[r²SCAN] KNiSnO4 (C2/m, no. 12): cell volume per atom = 14.4 Å3/atom
[r²SCAN] NaNi2As2 (I4/mmm, no. 139): cell volume per atom = 16.1 Å3/atom
[HSEsol] Cs2GeCl6 (Fm-3m, no. 225): cell volume per atom = 29.8 Å3/atom [experimental value: volume = 29.56 Å³/atom (diffraction)]
[r2SCAN+rVV10] ClO2F3 (Imm2): cell volume per atom = 15.4 Å3/atom
[r2SCAN+U] SrMnHf2O6 (Pmc21, no. 26): cell volume per atom = 12.8 Å3/atom
[GGA-PBEsol] Ba2ZnWO6 (Fm-3m): cell volume per atom = 13.2 Å3/atom [experimental value: volume = 13.37 Å³/atom (diffraction)]
[r²SCAN] ScOsB2 (Pnma, no. 62): cell volume per atom = 11.3 Å3/atom
[GGA-PBE] MoOsB (Pnma, no. 62): cell volume per atom = 12.1 Å3/atom
[r²SCAN] SrBeO2 (I-42d, no. 122): cell volume per atom = 11.2 Å3/atom
[r2SCAN+rVV10] BaTb2NiO5 (Immm): cell volume per atom = 13.6 Å3/atom [experimental value: volume = 13.90 Å³/atom (diffraction)]
[r2SCAN+rVV10] KNaPdC2 (P-3m1, no. 164): cell volume per atom = 20.9 Å3/atom
[vdW-DF3-opt2] tetragonal LaOCl (P4/nmm): cell volume per atom = 19.2 Å3/atom [experimental value: volume = 19.46 Å³/atom (diffraction)]
[rev-vdW-DF2] C4H2S4 (P1): cell volume per atom = 15.9 Å3/atom
[r²SCAN] KCu2TaSe4 (Ama2, no. 40): cell volume per atom = 26.3 Å3/atom [experimental value: volume = 25.52 Å³/atom (diffraction)]
[r2SCAN+U+rVV10] TlMnO(OH)3 (P1, no. 1): cell volume per atom = 10.8 Å3/atom
[GGA-PBE] Ba3CdS4 (I-43m, no. 217): cell volume per atom = 27.6 Å3/atom
[r²SCAN] YTcN3 (R3c): cell volume per atom = 12.0 Å3/atom
[r2SCAN+rVV10] PdVO3(SO4) (P21): cell volume per atom = 14.2 Å3/atom
[r2SCAN+U] Mn3TaO6 (P1): cell volume per atom = 11.4 Å3/atom
[r2SCANh] ZnBeGe2N4 (P-42m): cell volume per atom = 10.1 Å3/atom
[r2SCAN+rVV10] Tl2CdBr4 (P21, no. 4): cell volume per atom = 34.0 Å3/atom
[r²SCAN] pyrochlore PbTiO3: cell volume per atom = 13.5 Å3/atom [experimental value: PbTiO3 (P4mm): volume = 12.67 Å³/atom (158 K, diffraction)]
[r²SCAN] Ba2CaZr2O7 (Cmc21, no. 36): cell volume per atom = 15.3 Å3/atom
[r²SCAN] LaCuAu2Si (I4mm, no. 107): cell volume per atom = 19.6 Å3/atom
[r2SCAN+rVV10] Mn2FeCl7 (P1, no. 1): cell volume per atom = 21.5 Å3/atom
[r²SCAN] YOF (I-4m2, no. 119): cell volume per atom = 17.6 Å3/atom [experimental value: YOF (R-3m): volume = 13.10 Å³/atom (diffraction)]
[r2SCAN+U] Cs7Ni2F11 (Cmmm, no. 65): cell volume per atom = 21.6 Å3/atom
[r2SCAN+rVV10] Ba3LaSb3 (Cc, no. 9): cell volume per atom = 38.5 Å3/atom
[r2SCAN+U] La2CuTiO6 (P4/mmm, no. 123): cell volume per atom = 12.1 Å3/atom
[r²SCAN] LaRu3Be2 (P6/mmm): cell volume per atom = 15.3 Å3/atom
[r2SCAN+rVV10] ZrSiTe (P-3m1, no. 164): cell volume per atom = 23.3 Å3/atom [experimental value: ZrSiTe (P4/nmm): volume = 21.66 Å³/atom (295 K, diffraction)]
[r²SCAN] LaYSi4 (I-4m2): cell volume per atom = 20.6 Å3/atom